First-principles data

PdNiGeSi [P2_1/m, No. 11] by DFT-PBE (remark: doubtful: it includes the strain energy of another functional's geometry) -> E_f -0.42 eV per atom
TaAl [P4/mmm, No. 123] by DFT-PBEsol -> average DOS within approximately ±0.2 eV of the Fermi level 0.368 states/eV per atom, Fermi-surface average of vF 5.708 10⁵ m/s
GdNiCu8Ge2 [I4_1/amd, No. 141] by PBE+U -> magnetization M 0.61 μB/atom
sodium indium tungstate [P2/c, No. 13], 0% unlike-species pairs, P2/c ordering by DFT (LDA) -> a 9.959 Å, b 5.760 Å, lattice parameter c 5.005 Å, density 7.328 g/cc, average nearest-neighbour interatomic distance 1.893 Å, β angle of the conventional unit cell 90.97 degrees; vs measured: NaInW2O8 (P2/c): a = 10.08, b = 5.81, c = 5.03 Å (X-ray diffraction, on the paper's own axes), density 7.13 g/cm³